With DFT (PBEsol), we obtain for InTaSe4 [Cmmm] a min. optical phonon freq. at Γ (imag. as negative) of -45.60 cm-1.
With DFT (PBEsol), we obtain for dhcp Al [P63/mmc] a mean atomic volume of 16.2 Å³/atom. In experiments on Al (Fm-3m), the volume is 16.60 Å³/atom (diffraction).
With PBE0@PBE, we obtain for In2GeSiO7 [Cm] (+1.5% uniaxial strain along [100]) a calculated direct band gap of 4.978 eV.
Calculations on CrPt2CoO4 [C2/m] (-0.75% biaxial strain in the (001) plane) with DFT (PBEsol) (remark: doubtful) yield a mean density of states in a window of roughly ±0.2 eV centred on EF of 0.171 states/eV per atom, a spin polarization around the Fermi energy of -7.39 % and a strain energy Es of 1.651 meV per atom.
With SevenNet-0 (machine-learned potential), we obtain for Hg3SeTe2 [Imm2, no. 44] a mean atomic volume of 35.0 Å³/atom.
With PBE+D3, we obtain for NaBiSe2 [R-3m] a mean atomic volume of 27.0 Å³/atom.
With SevenNet-0 (machine-learned potential), we obtain for CsCdCl3 [R-3m, no. 166] an E_f of -1.57 eV per atom. Measurements on CsCdCl3 (6-layer polytype, P63/mmc) find a formation enthalpy of -873 kJ/mol (powder, 298.1 K, solution calorimetry).
Calculations on Hg3Zn3SeTe5 [P3m1, no. 156] with HSE06 hybrid DFT yield a calculated direct band gap of 0.524 eV.